DFT results

Calculations on the strontium bismuth zirconium oxide SrBi2ZrO6 in R3 with r2SCAN yield a wavenumber of the lowest-lying optical phonon at the Brillouin zone centre (negative if imaginary) of 75.25 1/cm, an ε∞ (isotropic average) of 5.069, a directionally averaged long-wavelength refractive index of 2.251 and a linear birefringence (e-ray index minus o-ray index) of -0.077. Calculations on the strontium tantalum oxide SrTa2O6 in P4/mmm with PET-OMat-S (machine-learned potential) yield an average volume per atom of 14.0 Å³ per atom. Experimentally, SrTa2O6 (Pnma) has a volume of 13.12 Å³/atom (diffraction). With HSE06, we obtain for the rubidium silver oxide RbAgO2 in Pmmm a formation energy of -0.52 eV/atom. With mBEEF, we obtain for intermetallic Ta2W3Ni in R-3m (remark: doubtful: it includes the strain energy of another functional's geometry) a formation energy of 0.07 eV/atom. With r2SCAN, we obtain for KNaLi2Be4P4 in C2/m a shortest Na nearest-neighbour distance of 3.185 angstrom and a first-shell Na bond distance (max.) of 3.671 angstrom. With r2SCANh, we obtain for ordered In0.25Ga0.5Al0.25As in Pmm2 (+1.6% biaxial strain parallel to (001), zero out-of-plane strain) a computed Eg of 1.15 eV. Calculations on the strontium bismuth hafnium oxide SrBi2HfO6 in R3 (at a pressure of 9 GPa) with r2SCAN yield an average volume per atom of 14.3 Å³ per atom. Calculations on TiSi3C4 in R3m with PBEsol yield an incompressibility of 205 GPa. With HISS, we obtain for Cd2AsI in I-42d an electron band mass of 0.13 m₀. Calculations on intermetallic MgPt5 in Cmmm (-0.75% strain applied along the [100] axis) with r2SCAN yield a length of lattice vector a of 3.910 angstrom, a unit-cell edge length b of 11.92 angstrom, a unit cell dimension c of 3.906 angstrom, a D_calc of 18.24 g/cm³, an average nearest-neighbor distance ⟨dNN⟩ of 2.744 angstrom and a shortest Pt nearest-neighbour distance of 2.739 angstrom. With HSE06, we obtain for the cesium magnesium beryllium chloride CsMgBeCl5 in P1 (remark: doubtful: two programs disagree under PBEsol) a length of lattice vector a of 5.771 angstrom. With HSE06, we obtain for rhombohedral Bi (remark: without LO-TO splitting) a highest Γ-point phonon frequency of 117 1/cm. In the lab, it shows a highest zone-centre phonon of 90 cm⁻¹ (rhombohedral, single crystal, 300 K, Raman scattering).